SCAN+rVV10 gives SnZnAg (F-43m) a cell volume per atom of 20.7 A^3/atom.

HSE06 gives NiPd4 (I4/mmm) (-2% uniaxial deformation along [110]) a computed Eg of 0.00 eV.

HSE06 gives NiAs-type PtSn (P63/mmc) (+1.5% biaxial strain in the (0001) plane) a cell volume per atom of 20.6 A^3/atom. As measured, unstrained PtSn (P63/mmc) has a volume of 19.81 Å³/atom (diffraction).

PET-OMat-S (machine-learned potential) predicts that ZnPtLa (P-6m2) has an elastic modulus C44 of 17.42 GPa, a Poisson's ratio (Voigt–Reuss–Hill average) of 0.434, a vL (polycrystal) of 3.185 km s⁻¹, an isotropic aggregate VS of 1.090 km s⁻¹ and a Debye characteristic temperature from elastic data of 130.4 K.

PBEsol predicts that GaGdO3 (R3c) has a formation enthalpy of -2.73 eV per atom.

HSE06 predicts that Sc2AsO2 (I4/mmm) has a formation enthalpy of -2.73 eV per atom.

PBEsol gives Ge3SnO6 (R-3) a harmonic mean of the directional hole effective masses of 1.705 m₀, a modulus of rigidity (Hill average) of 73.33 GPa, a Young's modulus (Voigt–Reuss–Hill average) of 180.0 GPa, an elastic modulus C11 of 251.3 GPa and an elastic modulus C12 of 99.39 GPa.

SevenNet-l3i5 (machine-learned potential) gives PdNbGe (I4mm) (remark: doubtful: it relaxed to a cell whose proportions differ from the given one's by over 8%) a cell volume per atom of 16.2 A^3/atom.

PBEsol predicts that MgZn5S2Se2Te2 (P1) has an electron band mass of 0.12 m₀.

AM05 predicts that NiIr2 (Immm) has a cell volume per atom of 12.8 A^3/atom.

LDA gives VTa2Nb2 (C2/m) a N(E) within ~0.2 eV of EF of 1.554 states/eV per atom.

revTPSS gives CuPdScMg (F-43m) a N(E) within ~0.2 eV of EF of 0.641 states/eV per atom and an average band velocity magnitude at EF of 5.678 10⁵ m/s.

BLYP gives Tl2MoNaF6 (Fm-3m) (ε_biax = +2% in the (111) plane) a maximum local spin moment of 2.476 μ_B.

r2SCAN gives Sc2SiSe (R-3m) a cell volume per atom of 20.7 A^3/atom.

PBEsol on HSE06 bands with spin–orbit coupling predicts that TiSi2C3 (P3m1) (remark: doubtful) has a one-third of the trace of the electron mobility tensor at 300 K of 121.4 cm²/Vs, an electron mobility perpendicular to the c axis at 300 K of 181.4 cm²/Vs and a mobility of electrons parallel to the c axis at T = 300 K of 1.501 cm²/Vs.

HSE06 predicts that LaTiZnGe2 (I-4m2) has a computed Eg of 0.00 eV.